Simulation summary

tetragonal CaPtN (space group P4₂/mmc, No. 131) by r2SCAN+rVV10 => bandwidth of hyperbolic dispersion 1.40 eV, metric chroma (C*) 15, color coordinate L* 69, redness (a*) 9, color coordinate b* 11, smallest principal plasma frequency ħω_p 0.97 eV
Cd3SCl4 (space group P3m1) by r2SCAN+D4 => atomic volume 23.9 A^3/atom
cubic Li₂MgSn (space group F-43m, No. 216) by r2SCAN+rVV10 => enthalpy of formation -0.40 eV per atom
hexagonal Y₂O₂S (space group P6₃/mmc, No. 194) by the Bethe-Salpeter equation (on r2SCAN's bands) => BSE binding energy of the lowest singlet exciton 0.310 eV, E(first bright exciton) − E(S_1) 47 meV, total oscillator strength of the lowest bright exciton 0.29 per nm³, f_osc (first bright exciton, optimal polarization) 0.4 per nm³, E(S_1) − E(T_1) 33.9 meV
K2S2O5 (space group P21/m) by r2SCAN meta-GGA => magnetization M 0.00 Bohr magnetons per atom
AgAlTe2 (space group I-42d) by HSE06 hybrid DFT => theoretical smallest valence-to-conduction band separation at the same k-point 2.12 eV; vs experimental value: band gap = 2.27 eV (300 K, room-temperature measurement quoted from Tell et al.)
Nb9Pd (space group R-3m), wavelength: 633, thickness: 10 by r2SCAN meta-GGA => average 400–700 nm optical absorption per particle volume for a small spherical nanoparticle in water 12.7 μm² per μm³, average 700–1350 nm optical absorption per particle volume for a small spherical nanoparticle in water 2.6 μm² per μm³, mean imaginary relative permittivity ε″ due to interband transitions in the 800–2500 nm range 78.8
trigonal Li₄P₂S₆ (space group P-31m, No. 162) by r2SCAN, under hydrostatic pressure => bulk modulus K under hydrostatic loading 39 GPa